First-principles data

orthorhombic PtSi [Pnma], -1.5% biaxial strain in the (001) plane; PET-OMAD-S (machine-learned potential); cell volume per atom 14.6 Å³ per atom; vs experiment: unstrained PtSi (Pnma): volume = 14.79 Å³/atom (diffraction)
GaAlB2N4 [Pmm2]; DFT (r2SCAN); calculated band-gap energy 3.05 eV
Co4NbTi [No. 216]; PET-OMat-S (machine-learned potential); G_VRH 105.0 GPa; aggregate Young's modulus Y (VRH) 267.2 GPa; elastic modulus C11 310.8 GPa; elastic modulus C12 138.4 GPa; elastic modulus C44 119.8 GPa
ordered PbHf0.5Ti0.5O3 [No. 25]; rVV10+U (remark: without LO-TO splitting); maximum zone-center phonon frequency (no LO-TO splitting) 697 cm^-1
ordered TiSi0.5Ge1.5 [No. 20]; MACE-MPA-0 (machine-learned potential); formation energy from the elements -0.45 eV/atom
InGa2Al3N6 [P3m1]; mBJ; m_e* 0.38 m0
HfMoS4 [Pm], +1% biaxial strain in the (001) plane; PBE+D3(BJ); cell volume per atom 19.1 Å³ per atom
InGaN2 [P3m1], +0.75% biaxial strain in the (0001) plane; GFN1-xTB (tight binding); strain energy per atom 0.842 meV atom⁻¹; ⟨σ_∥⟩ (tension positive) 1.174 GPa